Calculated properties

Formula; Symmetry; Case; experimental value; Functional; Result
Hf4CN3; C2/m; Zr substituting for Hf (next to 1 C and 5 N), 6.25% Zr; -; r2SCAN meta-GGA; "unit-cell edge length a 10.67 angstrom; lattice constant b 3.215 angstrom; lattice constant c 5.574 angstrom; ⟨dNN⟩ (dopant site, 6-fold coordination) 2.307 angstrom; change in average atomic volume 0.322 %"
rock-salt YN; Fm-3m; -; a = 4.894 Å (powder), density = 5.89 g/cm³ (X-ray density); DFT (PBE); "unit-cell edge length a 4.905 angstrom; mass per unit volume 5.794 g/cc; avg. NN distance rNN 2.452 angstrom; shortest interatomic contact 2.452 angstrom"
Pd1 Se1 Te1; P3m1, no. 156; P_Se, substituted fraction x = 1/9; -; DFT (PBE); "unit-cell edge length a 3.952 angstrom; lattice constant c 4.968 angstrom; ⟨dNN⟩ (dopant site, 3-fold coordination) 2.460 angstrom; change in average atomic volume -0.936 %"
Pt3 Se5 Te1; P3m1, no. 156; -; -; r2SCAN+D3(BJ); "unit-cell edge length a 3.790 angstrom; lattice constant c 15.51 angstrom"
Ru3Ga4; P-1; under -0.5% of biaxial strain in the (100) plane; -; DFT (PBEsol); "unit-cell edge length a 4.047 angstrom; lattice constant b 5.072 angstrom; lattice constant c 6.190 angstrom"
Cd3 Se2 Te1; P63mc, no. 186; Zn_Cd (next to 4 Se), substituted fraction x = 1/18; -; r2SCAN meta-GGA; "unit-cell edge length a 4.419 angstrom; lattice constant c 21.68 angstrom; ⟨dNN⟩ (dopant site, 4-fold coordination) 2.509 angstrom; change in average atomic volume -1.317 %"
Al3 Zr1; C2/m, no. 12; Zn_Al (site 3 of 3), substituted fraction x = 1/24; -; DFT (PBE); "unit-cell edge length a 5.680 angstrom; lattice constant b 5.682 angstrom; lattice constant c 9.110 angstrom; ⟨dNN⟩ (dopant site, 12-fold coordination) 2.911 angstrom; change in average atomic volume -0.045 %"
Ba2LaTaO6; R-3; -; -; r2SCAN meta-GGA; "unit-cell edge length a 6.156 angstrom; lattice constant c 14.81 angstrom"
Mo1 Si4 Ti1; F222, no. 22; -; -; DFT (PBEsol); "unit-cell edge length a 4.658 angstrom; lattice constant b 8.190 angstrom; lattice constant c 8.527 angstrom; mass per unit volume 5.230 g/cc; avg. NN distance rNN 2.506 angstrom; shortest interatomic contact 2.486 angstrom"
Cd2 S3 Zn1; P3m1, no. 156; -; -; r2SCAN meta-GGA; "unit-cell edge length a 4.029 angstrom; lattice constant c 9.993 angstrom"
Ir1 Ru4; P-3m1, no. 164; Mn_Ru (site 3 of 4), doped with 12.5% manganese; -; DFT (PBE); "unit-cell edge length a 2.715 angstrom; lattice constant c 21.39 angstrom; ⟨dNN⟩ (dopant site, 12-fold coordination) 2.626 angstrom; change in average atomic volume -1.879 %"
BaPd2P2; P4/mmm; La substituting for Ba, 12.5% La; -; DFT (PBE); "unit-cell edge length a 4.280 angstrom; lattice constant c 5.648 angstrom; ⟨dNN⟩ (dopant site, 16-fold coordination) 3.405 angstrom; change in average atomic volume -1.681 %"
As2 Ca1 Co1 Ni1; I-4m2, no. 119; -; -; DFT (PBEsol); "unit-cell edge length a 3.988 angstrom; lattice constant c 10.02 angstrom; mass per unit volume 6.412 g/cc; avg. NN distance rNN 2.478 angstrom; shortest interatomic contact 2.319 angstrom"
Hf3 Si8 W1; Amm2, no. 38; -; -; r2SCAN meta-GGA; "unit-cell edge length a 7.192 angstrom; lattice constant b 3.626 angstrom; lattice constant c 14.39 angstrom"
γ-Ge3N4; Fd-3m; -; a = 8.213 Å (γ, spinel); DFT (PBEsol); unit-cell edge length a 8.231 angstrom
Ca1 Pt6 Zr1; P4/mmm, no. 123; -; -; DFT (PBE); "unit-cell edge length a 4.075 angstrom; lattice constant c 8.130 angstrom"
ordered In0.25Sc0.75N; Pmm2, no. 25; Mn_Sc (site 3 of 3), (001) biaxial strain ε = +2% (a {10-10} plane of the underlying hexagonal structure), substituted fraction 1/12; -; DFT (PBE); "unit-cell edge length a 3.819 angstrom; lattice constant b 4.669 angstrom; lattice constant c 6.309 angstrom; ⟨dNN⟩ (dopant site, 5-fold coordination) 2.126 angstrom; change in average atomic volume -0.663 %"
Au4Al5Zn3; P-42m; -; -; DFT (PBE); "unit-cell edge length a 6.124 angstrom; lattice constant c 5.994 angstrom"
Cl1 Na3 O1; Pm-3m, no. 221; -; a = 4.492 Å (295 K, powder X-ray diffraction); r2SCAN meta-GGA; unit-cell edge length a 4.466 angstrom
M'-YTaO4; -; -; a = 5.295, b = 5.46, c = 5.108 Å (M' monoclinic, 300 K, P2/a setting, powder XRD, on the paper's own axes); r2SCAN meta-GGA; "unit-cell edge length a 5.121 angstrom; lattice constant b 5.466 angstrom; lattice constant c 5.311 angstrom"
In1 N4 Sc2 Y1; I-4m2, no. 119; C_N (next to 2 In, 3 Sc and 1 Y), substituted fraction x = 1/16; -; DFT (PBE); "unit-cell edge length a 4.683 angstrom; lattice constant c 9.384 angstrom; ⟨dNN⟩ (dopant site, 6-fold coordination) 2.348 angstrom; change in average atomic volume 0.679 %"
Mg1 P2 S6 Sn1; -; Hg_P in a sheet, substituted fraction x = 1/6; -; r2SCAN meta-GGA; "unit-cell edge length a 6.352 angstrom; thickness d from the bottommost to the topmost atom 3.383 angstrom; ⟨dNN⟩ (dopant site, 4-fold coordination) 2.502 angstrom; per-atom area change ΔA/A0 -0.262 %"
Ge1 Mg1 O5 Ti1; Amm2, no. 38; Cu_Mg (site 2 of 2), substituted fraction x = 1/6; -; DFT (PBEsol); "unit-cell edge length a 9.847 angstrom; lattice constant b 3.694 angstrom; lattice constant c 9.729 angstrom; ⟨dNN⟩ (dopant site, 6-fold coordination) 2.138 angstrom; change in average atomic volume 0.072 %"
Hf1 Se4 Sn1; P-3m1, no. 164; Te_Se (next to 3 Hf), substituted fraction x = 1/16; -; r2SCAN+D3(BJ); "unit-cell edge length a 3.802 angstrom; lattice constant c 12.54 angstrom; ⟨dNN⟩ (dopant site, 3-fold coordination) 2.876 angstrom; change in average atomic volume 1.628 %"